Computed values

We ran DFT (PBEsol) on monoclinic SrAg2Te2 [C2/c] (remark: doubtful) and found that its m_h* (harmonic average over directions) is 0.382 m₀.
We ran rVV10 on C4H12F4O2Te2Ge2 [P-1] (at 4.5 GPa) and found that its atomic volume is 10.0 A^3/atom.
When trigonal Mo2Ta2S5Te3 [P3m1] is calculated with rVV10 (remark: doubtful), the magnetic moment per atom is 0.04 Bohr magnetons per atom.
We ran MS0 on tetragonal Zr2N2O [I4/mmm] and found that its atomic volume is 17.7 A^3/atom.
We ran AM05 on orthorhombic NaCuSe [Cmme] (biaxial ε_∥ = -1%, (001) plane) and found that its atomic volume is 25.0 A^3/atom. As measured, unstrained NaCuSe (P4/nmm) has a volume of 19.11 Å³/atom (diffraction).
When rhombohedral Mg2Cu3SbO6 [R-3c] (biaxial ε_∥ = -2.4%, (10-10) plane) is calculated with MACE-MPA-0+D3(BJ) (machine-learned potential), the E_strain is 12.84 meV atom⁻¹ and the mean in-plane stress σ_∥ (positive = tensile) is -7.359 GPa.
We ran DFT (LDA) on trigonal NaCrTe2 [P-3m1] (remark: without LO-TO splitting) and found that its highest-frequency Γ mode without LO–TO splitting is 231 cm-1.
We ran hybrid DFT (HSE06) on KRhSe2 [R-3m] (-2% uniaxial strain along [0001]) and found that its unit-cell parameter a is 3.844 Å, its length of lattice vector c is 21.07 Å, its calculated density is 5.541 g/cm3, its mean nearest-neighbor separation is 2.692 Å, its min. Se–1NN distance is 2.519 Å and its distance from Se to its farthest first-shell neighbor is 2.519 Å.
We ran optB88-vdW on cubic SeO2 (selenium(IV) oxide) [Fm-3m] and found that its formation energy per atom is -0.16 eV per atom. Experiment gives SeO2 (P42/mbc) a formation enthalpy of -230 kJ/mol, or -0.795 eV/atom (298 K).
When orthorhombic Ga3Al3N5P [Pmm2] (uniaxially strained by -0.5% along [010]) is calculated with DFT (r2SCAN), the atomic volume is 12.1 A^3/atom.
We ran r2SCAN+D3(BJ) on monoclinic Ga2IBr [C2/m] and found that its m_h* (harmonic average over directions) is 0.187 m₀.
We ran HISS on NbCo6Ni5 [Cmmm] (remark: doubtful: the cell isn't fully relaxed) and found that its density of states within about 0.4 eV of the Fermi energy is 0.336 states/eV per atom, its spin polarization ratio near the Fermi energy is 1.74 % and its maximum atom-resolved spin moment is 1.974 μB.
When orthorhombic V6WFe [Amm2] is calculated with SevenNet-l3i5 (machine-learned potential), the atomic volume is 13.3 A^3/atom.
When monoclinic CrV3P4 [Pm] (biaxial ε_∥ = -2%, (001) plane) is calculated with DFT (r2SCAN) (remark: doubtful), the E_strain is 9.604 meV atom⁻¹.
When MoIrCo3Ni3 [P-4m2] is calculated with MACE-MPA-0 (machine-learned potential), the G_VRH is 110.4 GPa, the isotropic Young's modulus in the Voigt–Reuss–Hill (VRH) scheme is 283.3 GPa, the elastic constant C11 is 318.6 GPa, the elastic constant C12 is 165.9 GPa, the elastic constant C13 is 166.4 GPa and the elastic constant C33 is 321.9 GPa.
When monoclinic AgNiI4 [C2] (shear strain of +4.5% between the [010] and [100] directions) is calculated with DFT (LDA), the magnetic moment per atom is 0.00 Bohr magnetons per atom.